Computed values

## MgF2 in Pa-3, (001) surface, 10.0 Å film
PBE results
surface energy: 0.73 J/m²

## ordered Al0.5In0.5GaS3 in No. 146
HSE06 results
computed band gap: 1.95 eV

## delta-WN in P-6m2, (11-20) surface, 5.7 Å film
MACE-MPA-0 (machine-learned potential) results
surface energy: 2.11 J/m²

## Ge4CoSi11 in No. 8, intermediate defect pair
PBE results
remark: doubtful: it includes the strain energy of another functional's geometry
interaction energy of the pair (negative for attraction): -0.539 eV

## (1 0 0)-oriented NiPtSi2 surface in No. 31, 7.0 Å slab
PBE results
density of states within about 0.2 eV of the Fermi level: 0.433 states/eV per atom

## rock-salt ZrN in Fm-3m
PBEsol results
lattice constant a: 4.553 Å
density: 7.408 g/cm³
mean distance to the nearest neighbour: 2.276 Å
mean distance from N to its 6 nearest neighbours: 2.276 Å
lab value: a = 4.567 Å (NaCl type), density 7.3 g/cm³ (cubic, 293 K)

## Ni in Fm-3m
vdW-DF-cx results
volume: 10.4 Å³ per atom
lab value: volume 10.94 Å³/atom (293 K, diffraction)

## SnZrS4 in No. 74
GLLB-SC results
mean electron effective mass: 0.34 electron masses